Computed values

* InAl2P2As (I-4m2, tetragonal), on the lattice of InAl2P2Sb: PBEsol electron effective mass m* 0.09 m_e
* ordered Mg0.75Hg0.25Se (P-43m, cubic): PET-OMat-S+D3(BJ) (machine-learned potential) volume per atom 26.7 Å3/atom
* B2 ScRu (Pm-3m): LDA DOS near E_F (about ±0.2 eV) 0.862 states/eV per atom, average Fermi velocity 5.477 10⁵ m/s, direction-averaged Drude plasma frequency 7.718 eV, (ρλ)_avg over directions 6.091 10⁻¹⁶ Ω m²
* Ni3CuIn2 (P-6m2, hexagonal): optB86b-vdW volume per atom 15.8 Å3/atom
* epsilon-TiH2 (I4/mmm, tetragonal), at 2.5 GPa: PBE computed energy band gap 0.00 eV [observed: TiH2 (Fm-3m) at ambient pressure: band gap = 0 eV (metallic, no gap)]
* γ-TiAl (P4/mmm), +3% biaxial strain in the (001) plane, other dimensions held: PBE DOS near E_F (about ±0.2 eV) 0.937 states/eV per atom, average Fermi velocity 3.581 10⁵ m/s
* Al2BP3 (I-4m2, tetragonal), -1% uniaxial strain along [100]: PBEsol hole conductivity effective mass (directional harmonic mean) 0.331 m_e, strain energy per atom 0.898 meV atom⁻¹, uniaxial stress σ (positive in tension) -1.667 GPa
* α-Ti, at 12 GPa: PBEsol intrinsic resistivity at 300 K 44.7 μΩ cm [observed: Ti (P63/mmc) at ambient pressure: resistivity = 39 μΩ cm (polycrystal, 273 K, handbook value)]
* InAl2SbAs2 (I-4m2): PET-OMat-S+D3(BJ) (machine-learned potential) volume per atom 26.7 Å3/atom
* K2AuP (Cmcm, orthorhombic): PET-OMAD-S (machine-learned potential) wavenumber of the lowest-lying optical phonon at the Brillouin zone centre (negative if imaginary) 44.01 cm⁻¹
* ordered Sn0.25Si0.75 (P-4m2, tetragonal): PW91 computed E_g (direct) 0.511 eV
* B2 RuAl (Pm-3m, cubic): PBEsol volume per atom 13.2 Å3/atom [observed: volume = 13.39 Å³/atom (diffraction)]